| compound | space group | theory | volume [Å³ per atom] | observed |
|---|---|---|---|---|
| Y$_{3}$Ir$_{2}$Si | Pnma | DFT (r2SCAN) | 22 | - |
| V5NiRh4 | Pmmm | DFT (r2SCAN) | 13 | - |
| AcMnPtO6 | P312 | DFT (r2SCAN) | 14 | - |
| FeP$_{4}$ | C2/c | DFT (r2SCAN) | 14 | FeP4 (C2221): volume 14.13 Å³/atom (diffraction) |
| MnSnTeO$_{6}$ | P321 | r²SCAN+U | 12 | - |
| LiCmSe$_{2}$ | I4$_{1}$/amd | DFT (r2SCAN) | 25 | - |
| C$_{4}$H$_{4}$N$_{4}$O$_{2}$Zn | P2$_{1}$/c | r²SCAN+rVV10 | 10 | volume 10.32 Å³/atom (293 K, diffraction) |
| cubic Mn$_{3}$B$_{7}$O$_{13}$I boracite | - | r²SCAN+U | 10 | Mn3B7O13I (Pca21): volume 9.79 Å³/atom (diffraction) |
| NiGe | P6/mmm | DFT (r2SCAN) | 14 | NiGe (Pnma): volume 13.40 Å³/atom (diffraction) |
| V$_{3}$Rh$_{3}$Pd$_{2}$ | Pmmm | DFT (r2SCAN) | 14 | - |
| V4Mo2Ga3C3 | C2/c | DFT (r2SCAN) | 12 | - |
| antiperovskite Mn3NiN | Pm-3m | DFT (r2SCAN) | 12 | volume 11.74 Å³/atom (diffraction) |
| V$_{2}$RhAu | P4/mmm | DFT (r2SCAN) | 14 | - |
| Zr2Cr4Fe3C3 | C2/c | DFT (r2SCAN) | 12 | - |
| BaPdHfSe$_{3}$ | Cmcm | DFT (r2SCAN) | 24 | - |
| ZrCrSi | Pnma | DFT (r2SCAN) | 16 | - |
| Ba$_{2}$MgNpS$_{5}$ | Cmc2$_{1}$ | r²SCAN+rVV10 | 26 | - |
| ScZnGa | Imm2 | DFT (r2SCAN) | 17 | - |
| Ca$_{2}$SbBr | C2/c | r²SCAN+rVV10 | 31 | - |
| Rb$_{4}$RuH$_{6}$ | R$\bar{3}$c | DFT (r2SCAN) | 20 | - |
| ordered Ba$_{0.5}$Ca$_{0.5}$Zn$_{2}$ | Immm | DFT (r2SCAN) | 25 | - |
| K$_{3}$Tl$_{2}$PtO$_{6}$ | C2/m | DFT (r2SCAN) | 15 | - |
| Na$_{2}$NiV$_{2}$O$_{4}$F$_{6}$·2H$_{2}$O | P2$_{1}$/c | r²SCAN+U | 10 | - |
| K$_{3}$VTe$_{2}$Se$_{2}$ | Fmm2 | r²SCAN+rVV10 | 34 | - |